Simulation summary

NaCl-type SnSb was studied in LDA, where its mean atomic volume equals 27.6 Å³ per atom. Experiment gives SnSb (Fm-3m) a volume of 28.79 Å³/atom (diffraction). Ti2HfCN2 (P-3m1) was studied in BLYP, where its E_f equals -1.46 eV/atom. Within PET-OMat-S (machine-learned potential), NbCr4C5 (niobium chromium carbide) (R-3m) is found to have an elastic modulus C44 of 155.8 GPa, a polycrystalline Poisson's ratio ν (Hill average) of 0.255, a longitudinal sound velocity vl (polycrystalline) of 8.024 km/s, a speed of sound (shear waves, polycrystal) of 4.604 km/s and a Debye characteristic temperature from elastic data of 729.5 K. Within optB86b-vdW, Pb2ZrVS6 (lead zirconium vanadium sulfide) (P-3m1) is found to have a density of electronic states g(E) within roughly 0.2 eV on either side of the Fermi level of 0.337 states/eV per atom, a spin polarisation in the vicinity of the Fermi level of 38.21 % and a largest single-site spin moment (m_max) of 0.439 μB. Within PBEsol, Cs2MnF6 (Fm-3m) (on the lattice of Rb2MnF6) is found to have an average distance from each atom to its closest neighbor of 2.077 Å and a ⟨d⟩ from the Cs site to its 12 NNs of 3.004 Å. Within PET-OMat-S (machine-learned potential), SnSi2C3 (Cm) is found to have a bulk modulus B0 of 171 GPa. Ag5NBr2 (R-3m) (cell parameters taken from Ag5NI2) was studied in PBE, where its computed band gap Eg equals 0.00 eV. A sheet of Mo2Se3Te was studied in PBEsol (remark: doubtful), where its ionization potential (IP) equals 5.04 eV. Within PBE+rVV10L, ordered In0.5Ga0.5S (P-6m2) (remark: doubtful: it includes the strain energy of another functional's geometry) is found to have an E_f of -0.59 eV/atom. Within PET-OMAD-S (machine-learned potential), CdSiAsCl (P3m1) (remark: doubtful: it includes the strain energy of another functional's geometry) is found to have an E_f of 0.01 eV/atom. Within PBE, In2NAs (R3m) (under biaxial strain of -1% in the (0001) plane) is found to have a unit-cell parameter a of 3.886 Å, a length of lattice vector c of 20.14 Å, a density of 6.024 g/cm³, an average distance from each atom to its closest neighbor of 2.314 Å, a shortest N–neighbor distance in the first coordination shell of 2.184 Å and a longest N–X distance (X = first-shell neighbor) of 2.318 Å. Within PBE, ordered AlTe0.25Se0.25S0.5 (P3m1) (under biaxial strain of +1.5% in the (0001) plane) (remark: doubtful: it includes the strain energy of another functional's geometry) is found to have an E_strained − E_unstrained of -2.561 meV per atom. hcp Cu (P63/mmc) (+1.6% biaxial strain in the (0001) plane) was studied in SevenNet-0 (machine-learned potential), where its minimum optical phonon frequency ω_min at the Γ point (imaginary modes negative) equals 107.2 cm⁻¹. Within r²SCAN, HfRhGe (hafnium rhodium germanide) (P-62m) (under biaxial strain of -1% in the (0001) plane) is found to have a density of electronic states g(E) within roughly 0.2 eV on either side of the Fermi level of 0.528 states/eV per atom and a mean in-plane stress σ∥ (positive = tensile) of -2.522 GPa. Within MACE-MPA-0 (machine-learned potential), Al2AsSb (R3m) (+0.75% biaxial strain in the (0001) plane) (remark: without LO-TO splitting) is found to have a highest optical phonon frequency at Γ of 328 cm⁻¹. Within PBE, the Fe-Pt-Ni compound FePt2Ni (P4/mmm) is found to have a density of electronic states g(E) within roughly 0.2 eV on either side of the Fermi level of 0.781 states/eV per atom, an average Fermi velocity of 3.674 10⁵ m/s, a spin polarisation in the vicinity of the Fermi level of -55.29 % and a largest single-site spin moment (m_max) of 3.254 μB.